DFT results

PET-OMat-S (machine-learned potential) gives InGaAsSb (Pmm2, no. 25) a VRH shear modulus G of 25.40 GPa and a modulus of elasticity (Hill average) of 64.17 GPa.

PET-OMat-S (machine-learned potential) predicts that Ba₂Fe₄P₃Br₃ (Amm2, no. 38) has a VRH shear modulus G of 11.29 GPa, a modulus of elasticity (Hill average) of 30.30 GPa, a Hill-averaged Poisson ratio of 0.342, a longitudinal sound velocity vl (polycrystalline) of 3.119 km s⁻¹, a S-wave velocity of the polycrystalline material of 1.529 km s⁻¹ and a Debye temperature (elastic) of 177.8 K.

PET-OMAD-S (machine-learned potential) gives InGaAs₂ (P3m1, no. 156) (on the lattice of InGaSb2) a VRH shear modulus G of 22.68 GPa, a modulus of elasticity (Hill average) of 48.86 GPa, an elastic modulus C11 of 50.71 GPa, an elastic modulus C12 of 6.91 GPa, an elastic modulus C13 of 0.65 GPa and an elastic modulus C33 of 55.57 GPa.

As measured, SiC (4-layer polytype, P63mc) has a Young's modulus of 440 GPa (ceramic, mixed 4H/6H, powder with 0.22 wt% O, 3.19 g/cm3). As measured, SiC (α (mainly 6H), P63mc) has a shear modulus of 183 GPa (ceramic, pressureless sintered with B, residual graphite, density 3.163 g/cm3, ultrasonic wave speeds). PBEsol gives SiC (P3m1, no. 156) a VRH shear modulus G of 168.0 GPa, a modulus of elasticity (Hill average) of 397.9 GPa, an elastic modulus C11 of 487.8 GPa, an elastic modulus C12 of 100.2 GPa and an elastic modulus C13 of 44.80 GPa.

MACE-MPA-0 (machine-learned potential) gives Ba₂OsAlO₆ (Fm-3m, no. 225) (remark: not the ground state) a VRH shear modulus G of 74.22 GPa, a modulus of elasticity (Hill average) of 192.0 GPa, an elastic modulus C11 of 219.9 GPa, an elastic modulus C12 of 122.3 GPa, an elastic modulus C44 of 98.39 GPa and a Hill-averaged Poisson ratio of 0.293.

MACE-MPA-0+D3(BJ) (machine-learned potential) gives ZrGeO₄ (Pmn2₁, no. 31) a VRH shear modulus G of 90.52 GPa, a modulus of elasticity (Hill average) of 236.0 GPa, a Hill-averaged Poisson ratio of 0.304, a longitudinal sound velocity vl (polycrystalline) of 7.594 km s⁻¹, a S-wave velocity of the polycrystalline material of 4.032 km s⁻¹ and a Debye temperature (elastic) of 597.4 K.

In experiments on HgTe (F-43m), the shear modulus is 14.6 GPa (290 K, Hill average from single-crystal stiffnesses), the Young's modulus is 39.4 GPa (290 K, Hill average from single-crystal stiffnesses), the C11 is 53.6 GPa (cubic), the C12 is 38.1 GPa (zincblende, 290 K), the C44 is 21.23 GPa (single crystal, 298 K) and the Poisson's ratio is 0.344 (isotropic average of measured elastic constants). WC predicts that zincblende HgTe has a VRH shear modulus G of 13.69 GPa, a modulus of elasticity (Hill average) of 37.06 GPa, an elastic modulus C11 of 52.21 GPa, an elastic modulus C12 of 37.01 GPa, an elastic modulus C44 of 20.30 GPa and a Hill-averaged Poisson ratio of 0.353.

PET-OMat-S (machine-learned potential) predicts that MnFePtNi₉ (Amm2, no. 38) has a VRH shear modulus G of 87.31 GPa, a modulus of elasticity (Hill average) of 226.8 GPa, a Hill-averaged Poisson ratio of 0.299, a longitudinal sound velocity vl (polycrystalline) of 5.505 km s⁻¹, a S-wave velocity of the polycrystalline material of 2.948 km s⁻¹ and a Debye temperature (elastic) of 434.4 K.

GFN1-xTB (tight binding) predicts that In₂Al₅P₇ (I-4m2, no. 119) has a VRH shear modulus G of 31.44 GPa, a modulus of elasticity (Hill average) of 82.03 GPa, an elastic modulus C11 of 118.8 GPa, an elastic modulus C12 of 36.23 GPa, an elastic modulus C13 of 56.04 GPa and an elastic modulus C33 of 95.30 GPa.

Stillinger-Weber (force field) predicts that Cd₅Zn₃S₈ (Cm, no. 8) has a VRH shear modulus G of 34.29 GPa, a modulus of elasticity (Hill average) of 87.72 GPa, a Hill-averaged Poisson ratio of 0.279, a longitudinal sound velocity vl (polycrystalline) of 4.926 km s⁻¹, a S-wave velocity of the polycrystalline material of 2.726 km s⁻¹ and a Debye temperature (elastic) of 318.8 K.

SevenNet-l3i5 (machine-learned potential) gives Ti₂TaMoSi₄ (Pmm2, no. 25) a VRH shear modulus G of 53.67 GPa and a modulus of elasticity (Hill average) of 142.8 GPa.

MACE-MPA-0 (machine-learned potential) gives GaAlPSb (R3m, no. 160) a VRH shear modulus G of 29.60 GPa, a modulus of elasticity (Hill average) of 77.13 GPa, an elastic modulus C11 of 108.9 GPa, an elastic modulus C12 of 45.40 GPa, an elastic modulus C13 of 39.59 GPa and an elastic modulus C33 of 120.0 GPa.